Calculated properties

## CSiO4 (C2221)
DFT (PBEsol) results
volume: 10.2 Å^3/atom

## monoclinic Ge3Si5 (Pm)
GFN1-xTB (tight binding) results
volume: 22.8 Å^3/atom

## LiCuVO4 (Imma), -3% biaxial strain in the (010) plane
DFT (PBEsol) results
maximum site-projected spin moment: 0.598 μ_B
elastic strain energy: 12.32 meV per atom
observed: unstrained LiCuVO4 (orthorhombically distorted inverse spinel, Imma): ordered moment = 0.31 μB (single crystal, for Cu, elastic neutron diffraction)

## MnCoAl2 (P4/mmm), -1.2% biaxial strain in the (110) plane
optB88-vdW results
near-Fermi-level density of states (DOS, window half-width ≈ 0.2 eV): 0.627 states/eV per atom
mean magnitude of the group velocity on the Fermi surface: 3.298 10⁵ m/s
spin polarization near the Fermi level: -59.74 %
maximum site-projected spin moment: 1.487 μ_B

## ScYAl2O6 (R3)
MACE-MPA-0 (machine-learned potential) results
ΔHf: -3.39 eV/atom

## fcc In
SevenNet-l3i5 (machine-learned potential) results
elastic stiffness coefficient c11: 29.82 GPa
elastic stiffness coefficient c12: 32.79 GPa
elastic stiffness coefficient c44: -0.84 GPa

## orthorhombic Fe3Ag3Ga2 (Pmmm), [010], [001] shear strain component = +1.12%
DFT (PBE) results
near-Fermi-level density of states (DOS, window half-width ≈ 0.2 eV): 0.729 states/eV per atom
spin polarization near the Fermi level: -44.51 %
maximum site-projected spin moment: 2.599 μ_B
elastic strain energy: 0.343 meV per atom
σ_shear: 0.668 GPa

## hexagonal TaNbC2 (P-6)
r2SCAN meta-GGA results
volume: 12.2 Å^3/atom

## trigonal TaZrC (P3m1)
optB88-vdW results
remark: doubtful: it includes the strain energy of another functional's geometry
ΔHf: -0.63 eV/atom

## monoclinic VSnS4 (P2/m), +0.8% uniaxial strain parallel to [001]
PBE+D3(BJ) results
longest V bond length in the first coordination shell: 2.392 angstrom
mean strain normal to the load axis: -0.249 %

## rock salt ZnO (Fm-3m), -2% isotropic strain within the (111) plane
DFT-LDA results
calculated bandgap energy: 1.17 eV
observed: unstrained ZnO (hexagonal): band gap = 3.3 eV (298 K, direct, approximate)

## rhombohedral Cd2Hg2SeTe3 (R3m), +1.5% isotropic strain within the (0001) plane
r2SCAN meta-GGA results
remark: doubtful: the gap is so narrow that the bands may be crossed or inverted
calculated smallest direct gap: 0.062 eV

## tetragonal LiAg3 (I4/mmm), +1.5% isotropic strain within the (001) plane
DFT (PBE) results
volume: 17.3 Å^3/atom

## orthorhombic Ta8C3N5 (Pmmm), Pmmm chemical order, 54% hetero-pairs
DFT (PBE) results
volumetric mass density: 14.68 g/cm3
⟨dNN⟩: 2.202 angstrom
a: 3.132 angstrom
b-axis length: 4.442 angstrom
cell length c: 12.63 angstrom

## monoclinic Ti2MoFe (P2/m), -1% uniaxial strain parallel to [001]
EAM (force field) results
remark: doubtful: it relaxed to a cell whose proportions differ from the given one's by over 8%
elastic strain energy: 0.638 meV per atom
uniaxial stress (tension positive): -1.369 GPa

## Bi2Se2Te, nanosheet, strained -1.6% along both in-plane axes
CHGNet 0.3.0 (machine-learned potential) results
elastic strain energy: 0.978 meV per atom
mean in-plane stress (σxx + σyy)/2 (negative in compression): -0.279 N/m

## TiCo (Pm-3m), at 8 GPa
r2SCAN meta-GGA results
remark: doubtful
near-Fermi-level density of states (DOS, window half-width ≈ 0.2 eV): 0.629 states/eV per atom
spin polarization near the Fermi level: 66.74 %
maximum site-projected spin moment: 1.287 μ_B

## cubic LiInAuSn (F-43m)
r2SCAN+rVV10 results
calculated bandgap energy: 0.00 eV

## δ-V2O5 (C2/c)
DFT (PBEsol) results
calculated bandgap energy: 1.27 eV
observed: V2O5 (orthorhombic, Pmmn): optical gap = 2.2 eV (single crystal, optical absorption edge)

## PbZrO3 (Amm2), +0.8% biaxial strain in the (001) plane
r2SCAN meta-GGA results
conduction-band effective mass: 0.35 m0

## tetragonal HfSi4C5 (I-4)
PET-MAD-S 1.6 (machine-learned potential) results
polycrystalline shear modulus in the Voigt-Reuss-Hill approximation: 117.5 GPa
aggregate Young's modulus Y (VRH): 295.8 GPa
elastic stiffness coefficient c11: 335.0 GPa
elastic stiffness coefficient c12: 122.8 GPa
elastic stiffness coefficient c13: 149.5 GPa
elastic stiffness coefficient c33: 320.2 GPa

## trigonal In2AlN3 (P-3m1), +2.4% strain along [11-20], no Poisson relaxation
HSE06@PBE results
calculated smallest direct gap: 1.705 eV

## orthorhombic GdLaRu4Si4 (Cmmm), -0.5% isotropic strain within the (010) plane
DFT (PBEsol) results
longest Ru bond length in the first coordination shell: 2.369 angstrom
strain perpendicular to the (010) plane: 0.454 %

## orthorhombic VZr3N4 (Cmmm)
r2SCAN meta-GGA results
net magnetization: 0.03 μB/atom

## hexagonal SnGe (P6_3/mmc), at 6 GPa
PW91 results
density of states at the Fermi level: 0.518 states/eV per atom

## monoclinic Ga7AlP3As5 (Cm), -3% uniaxial strain parallel to [001]
DFT (PBE) results
calculated bandgap energy: 0.66 eV

## orthorhombic IrNiGeSi (Pmn2_1)
r2SCAN meta-GGA results
near-Fermi-level density of states (DOS, window half-width ≈ 0.2 eV): 0.163 states/eV per atom

## alpha-Mg3Sb2, +1% isotropic strain within the (11-20) plane
DFT (PBEsol) results
remark: doubtful: the gap is so narrow that the bands may be crossed or inverted
calculated smallest direct gap: 1.072 eV

## ScGaO3 (P63cm)
r2SCAN meta-GGA results
ΔHf: -2.98 eV/atom

## GeGa2Te4 (R3m)
rVV10 results
ΔHf: -0.15 eV/atom

## cubic HfSc3N4 (Pm-3m)
DFT (PBE) results
calculated bandgap energy: 0.00 eV

## Ag2GaAlS4 (Fmm2)
r2SCAN meta-GGA results
remark: doubtful: it includes the strain energy of another functional's geometry
E − E(I-4 ordering): 34.58 meV per atom